Simulation summary

monoclinic HfO8Ta2Zn in P2 / HSE / formation energy from the elements -2.9 eV/atom
tetragonal Co2FeMn in P4/nmm / r²SCAN / r.m.s. velocity on the Fermi surface 4.33 10⁵ m/s / a-axis plasma frequency 4.52 eV / ħω_p,b 4.52 eV / Drude plasma frequency for E ∥ c 0.49 eV
Sr2CoAlO5 in Ima2 / r²SCAN / atomic volume 13 Å³/atom
monoclinic GeSb8Te in Cm / HSE / theoretical band-gap energy 0.0 eV
Co6Ga2N in I4/mmm / r²SCAN / bulk elastic modulus 196 GPa
hexagonal BrK2 in P63/mmc, orbitals: Br K / r2SCAN+rVV10 / theoretical isolated monolayer bandgap 0.00 eV
triclinic Ca8CoMn15P16 in P1 / r²SCAN / maximum magnetic moment on an individual atom 3.87 μ_B / saturation magnetization 0.03 T
monoclinic Ba2Ca3N6Si2 in C2/m / r²SCAN / volumetric mass density 4.19 g cm⁻³ / signed distance to the hull of all other phases (positive above) 46 meV atom⁻¹ / E_coh 4.94 eV/atom
monoclinic IrO4Sr in C2/c, neutral O vacancy (V_O) / r²SCAN / change in total supercell magnetisation on introducing a vacancy 2 μ_B
monoclinic ordered Cs1.5Rb1.5Sr2NbO6 in C2/m / an estimate of Ce³⁺'s light (PBEsol ΔSCF and a learned potential's force constants, scaled to measurement) / estimated photon energy of 5d → 4f emission from trivalent cerium 1.85 eV
monoclinic Ca2Hf3Sb6Y in C2/m / r²SCAN / shear modulus G 42 GPa / tensile modulus 104 GPa
monoclinic Cu2Se3Si in Cc / HSE / atomic volume 21 Å³/atom
orthorhombic CSV3 (130) surface in Cmcm / r²SCAN / WF 4.2 eV
rhombohedral GaS in R3m / rev-vdW-DF2 / interlayer sliding barrier 1.22 meV/Å² / interlayer sliding barrier (at the harder gap if there are two) 1.22 meV/Å²
tetragonal K2MgSiTe4 in I-42m / r²SCAN / volumetric mass density 3.99 g cm⁻³ / signed distance to the hull of all other phases (positive above) -14 meV atom⁻¹ / E_coh 3.03 eV/atom
tetragonal LiMg12Ni4O18Tc in P4/nmm / r2SCAN+U / shear modulus G 119 GPa / tensile modulus 290 GPa